First-principles data

O substituting for N (site 3 of 8) in Ga5Al3N8 [R3m] (12.5% O) was studied in DFT-r2SCAN, where its a equals 3.150 Å, its unit-cell parameter c equals 62.60 Å, its average distance from the dopant site to its 4 nearest neighbors equals 2.020 Å and its relative change in volume per atom equals 1.722 %. Zn4S2SeTe [Pm] (-2.4% biaxial strain in the (001) plane ({10-10} of the parent hexagonal lattice)) was studied in DFT-PBEsol, where its a equals 6.349 Å, its b equals 3.866 Å and its unit-cell parameter c equals 6.991 Å. Within DFT-HSE06, Sr2Cu2OSeF2 [P4mm] is found to have an a of 3.871 Å, a unit-cell parameter c of 8.630 Å, a crystallographic density Dx of 5.590 g/cm³, a mean NN distance of 2.386 Å and an average distance from O to its 4 nearest neighbors of 2.283 Å. B1 MgTe was studied in DFT-HSE06, where its a equals 5.924 Å, its crystallographic density Dx equals 4.853 g/cm³, its mean NN distance equals 2.962 Å and its average distance from Te to its 6 nearest neighbors equals 2.962 Å. Experimentally, MgTe (wurtzite, P63mc) has a density of 3.85 g/cm³. Within DFT-r2SCAN, an indium substitutional on lithium (InLi) in ferroelectric LiNbO3 [R3c] (1 of 8 replaced) is found to have an a of 5.202 Å, a unit-cell parameter c of 13.94 Å, an average distance from the dopant site to its 6 nearest neighbors of 2.185 Å and a relative change in volume per atom of 2.930 %. TaRu2RhAl2 [P4mm] was studied in DFT-r2SCAN, where its a equals 3.088 Å, its unit-cell parameter c equals 8.979 Å, its crystallographic density Dx equals 10.47 g/cm³, its mean NN distance equals 2.616 Å and its average distance from Ta to its 14 nearest neighbors equals 2.852 Å. Ag6GaAl [P4/mmm] was studied in DFT-r2SCAN, where its a equals 4.063 Å and its unit-cell parameter c equals 8.131 Å. Within DFT-r2SCAN, As substituting for Bi in Au3Sn2Bi2 [C2/m] (12.5% As) is found to have an a of 12.92 Å, a b of 4.324 Å, a unit-cell parameter c of 7.531 Å, an average distance from the dopant site to its 5 nearest neighbors of 2.808 Å and a relative change in volume per atom of -2.358 %. Within DFT-HSE06, Gd2S3-type Sc2O3 is found to have an a of 5.591 Å, a b of 3.044 Å, a unit-cell parameter c of 12.11 Å, a crystallographic density Dx of 4.443 g/cm³, a mean NN distance of 2.087 Å and a minimum interatomic distance of 2.044 Å. In the lab, Sc2O3 (Ia-3) shows a density of 3.8 g/cm³. Within DFT-r2SCAN, La2I5 [P21/m] is found to have an a of 8.803 Å, a b of 4.413 Å, a unit-cell parameter c of 14.97 Å, a crystallographic density Dx of 5.208 g/cm³, a mean NN distance of 3.263 Å and a lattice parameter β (conventional cell) of 90.49 deg. When La2I5 (P21/m) is measured, a = 8.618, b = 4.404, c = 14.58 Å (single crystal, 293 K, single-crystal X-ray diffraction, on the paper's own axes). NiCuTe4 [P2/m] was studied in DFT-r2SCAN, where its a equals 5.271 Å, its b equals 3.912 Å, its unit-cell parameter c equals 6.977 Å, its crystallographic density Dx equals 7.304 g/cm³, its mean NN distance equals 2.596 Å and its average distance from Cu to its 6 nearest neighbors equals 2.712 Å. Within DFT-r2SCAN, an indium substitutional on aluminum (InAl) (4-fold site) in brownmillerite-type Ca2Al2O5 (1 of 8 replaced) is found to have an a of 14.73 Å, a b of 5.387 Å, a unit-cell parameter c of 5.238 Å, an average distance from the dopant site to its 4 nearest neighbors of 2.023 Å and a relative change in volume per atom of 2.390 %. Within DFT-r2SCAN, As substituting for Zn (site 2 of 2) in 4H-ZnS [P63mc] (1 in 16) is found to have an a of 3.821 Å, a unit-cell parameter c of 12.65 Å, an average distance from the dopant site to its 4 nearest neighbors of 2.567 Å and a relative change in volume per atom of 2.088 %. Within DFT-r2SCAN, Bi substituting for Au in TiAu2 [I4/mmm] (1 in 18) is found to have an a of 3.443 Å, a unit-cell parameter c of 8.769 Å, an average distance from the dopant site to its 10 nearest neighbors of 2.928 Å and a relative change in volume per atom of 2.680 %. Within DFT-r2SCAN, TiMoN [I41md] is found to have an a of 4.233 Å, a unit-cell parameter c of 8.042 Å, a crystallographic density Dx of 7.273 g/cm³, a mean NN distance of 2.068 Å and a minimum interatomic distance of 2.059 Å. Ge substituting for Ga in Sc2GaAl2N5 [R-3m] (1 in 4) was studied in DFT-r2SCAN, where its a equals 3.018 Å, its unit-cell parameter c equals 36.85 Å, its average distance from the dopant site to its 6 nearest neighbors equals 2.058 Å and its relative change in volume per atom equals -0.410 %.